formula  symmetry  system  measured  functional  remark  result
rhombohedral ZnAlSbS  R3m  -  -  DFT (r2SCAN)  doubtful: the gap is so narrow that the bands may be inverted  orientationally averaged effective hole mass (harmonic average) 0.226 m_e
orthorhombic Zr2Pt3  Cmcm  -  -  DFT (r2SCAN)  -  N(E) within ~0.2 eV of E_F 0.482 states/eV per atom
trigonal InSnCu2  P-3m1  P-3m1 configuration, 75% heteroatomic pairs  -  DFT (PBEsol)  -  E_form -0.02 eV per atom
hexagonal SrCuGa  P63/mmc  -  -  vdW-DF-C09  -  E_form -0.29 eV per atom
orthorhombic CN  Pnnm  -  a = 3.935 Å (single crystal, synchrotron single-crystal XRD, on the paper's own axes)  hybrid DFT (HSE06)  -  unit-cell parameter a 3.912 angstrom; lattice parameter b 5.262 angstrom; c lattice constant 2.357 angstrom; density 3.562 g/cm^3; average nearest-neighbor distance 1.423 angstrom; minimum distance from N to its nearest neighbors 1.423 angstrom
monoclinic Si (elemental silicon)  C2/m  ε_biax = +3.6% in the (010) plane  unstrained Si (diamond-type): band gap = 1.1 eV (indirect)  WC  -  computed E_g 0.58 eV
Nb6CuAsP  P-6  -1.2% biaxial strain in the (0001) plane  -  DFT (r2SCAN)  -  N(E) within ~0.2 eV of E_F 0.823 states/eV per atom; strain energy 3.541 meV atom⁻¹; average in-plane normal stress (+ tensile, − compressive) -2.965 GPa
MoRu5  Cmmm  -  -  DFT (PBEsol)  -  volume per atom 13.7 Å³ per atom
tetragonal Fe8Si  I4/mmm  ferromagnetic  -  OFR2  -  N(E) within ~0.4 eV of E_F 1.157 states/eV per atom; spin polarization near the Fermi level 19.60 %; highest spin moment of any atom 1.530 μ_B
monoclinic LiSe8  Cm  -  -  LAK  doubtful: the average over energy may be far from the value at the Fermi level itself, and can even change the other way  N(E) within ~0.2 eV of E_F 0.251 states/eV per atom
cubic BaCrF6  Fm-3m  -  -  DFT (r2SCAN)  -  E_form -3.29 eV per atom
tetragonal MgTl2CdF6  P4/mmm  -  -  GAM  -  softest optical mode frequency at q = 0 (negative if unstable) 24.05 cm⁻¹; mean clamped-ion dielectric constant 2.937; long-wavelength index of refraction (isotropic average) 1.714; Δn (n_e − n_o) -0.006